crystal	space group	case	theory	computed widest gap near the Fermi level [eV]	computed gap between filled and empty levels [eV]	measured
monoclinic CsMgInAs₂	C2/m	neutral V_As defect (3-fold site), 30-atom cell	LDA	0.394	0.000	-
Sr2NbN3	C2/c	-	HSE06	3.415	3.415	-
tetragonal Ag₃CuI₄	I-42m	-	r2SCAN	1.527	1.527	-
rhombohedral bismuth(III) selenide	-	-	MGGAC	1.081	1.081	band gap 0.3 eV (quintuple-layer structure, ARPES)